Mn21In2P6 (Fm-3m) | PBE | volume 12.2 Å³/atom
ordered W₀.₅Mo₀.₅S₂, two-dimensional (2D) nanosheet, -1% uniaxial strain along a shortest lattice vector | AM05 | E_vac − E_VBM 5.73 eV
SnSiO4 (Cmmm), at 8 GPa | MACE-MPA-0+D3(BJ) (machine-learned potential) | volume 9.7 Å³/atom
L10 FeNi, -4.5% biaxial strain in the (001) plane | PBE | volume 10.8 Å³/atom; vs measured: unstrained FeNi (P4/mmm): volume 11.49 Å³/atom (diffraction)
rutile TiO2 (P42/mnm) | PET-MAD-S 1.6 (machine-learned potential) | lowest optical-branch frequency at the BZ center (negative for an imaginary mode) -114.9 cm-1
monoclinic TiSiO₄ (#3) | r²SCAN | computed bandgap 4.34 eV
tetragonal ZnPdMn₂ (#123) | PET-OMat-S (machine-learned potential) | E_f -0.07 eV/atom
InBiSb₄Te₉, two-dimensional (2D) nanosheet | PBEsol (remark: doubtful: the k-points may have missed a band edge, or a crossing of bands) | E_vac − E_VBM 5.03 eV
AuAg9In2 (P4/mmm) | MACE-MPA-0 (machine-learned potential) | shear modulus (VRH average) 21.17 GPa | VRH Young's modulus 58.19 GPa | stiffness matrix element C11 92.77 GPa | stiffness matrix element C12 68.25 GPa | stiffness matrix element C13 69.95 GPa | stiffness matrix element C33 91.13 GPa
h-TiBaO₃, +1% uniaxial strain along [1-100] | rigid-ion Morse (force field) | E_strain 0.802 meV per atom | longitudinal stress in uniaxial tension (+) or compression (−) 1.911 GPa
Sr3SnSe (P3m1) | HSE06@PBE | computed min. direct gap 1.042 eV
rhombohedral ordered SnSe₀.₅Te₀.₅ (#166) | r²SCAN | volume 29.7 Å³/atom
cubic PaSmBa₂O₆ (#225) | MACE-MPA-0 (machine-learned potential) | E_f -3.44 eV/atom
tetragonal Co₂CaGe₂ (#139) | PET-MAD-S 1.6 (machine-learned potential) | volume 16.0 Å³/atom
orthorhombic AlB₂N₃ (#42) | rev-vdW-DF2 | volume 10.8 Å³/atom
monoclinic Li₃Os₄Si₃ (#12) | PBEsol | volume 12.1 Å³/atom
SnReS2Se2 (P3m1) | rev-vdW-DF2 | average DOS within approximately ±0.2 eV of the Fermi level 0.529 states/eV per atom
TiVSi4 (Amm2) | PET-OMat-S (machine-learned potential) | bulk elastic modulus 142 GPa
Ba3CdTa2O9 (P-3m1), +1.5% biaxial strain in the (0001) plane | SevenNet-0 (machine-learned potential) | volume 15.3 Å³/atom
orthorhombic Hf₂LaKO₆ (#38) | PBEsol | a-axis length 8.261 Å | b lattice parameter 5.771 Å | cell length c 5.802 Å | crystallographic density Dx 7.576 g/cm³ | average distance from each atom to its closest neighbor 2.183 Å
trigonal MgPbS₂ (#156) | PBEsol | crystallographic density Dx 4.432 g/cm³ | average distance from each atom to its closest neighbor 2.538 Å | a-axis length 4.076 Å | cell length c 7.699 Å | mean distance d_avg of the 4 nearest atoms from the Mg site 2.467 Å
monoclinic ordered Sn₀.₂₅Ge₀.₅Si₀.₂₅O₂ (#6) | PBEsol | computed bandgap 1.73 eV
Sn3N4 (I-43d) | PET-OMat-S+D3(BJ) (machine-learned potential) | volume 14.8 Å³/atom
YGa2Al3N6 (Cm) | r²SCAN | hole conductivity effective mass (directional harmonic mean) 1.386 m₀